Simulation summary

Calculations on CaIrO3-type Ga$_{2}$O$_{3}$ (space group Cmcm, #63) with DFT (PBEsol) yield a volume of 9 Å³ per atom. Measurements on Ga2O3 (C2/m) find a volume of 10.44 Å³/atom (273 K, diffraction).
With MACE-MPA-0 (machine-learned potential), we obtain for BaPbTi$_{2}$O$_{6}$ (space group Pmm2, #25) (remark: doubtful: it relaxed to a cell whose proportions differ from the given one's by over 8%) a volume of 14 Å³ per atom.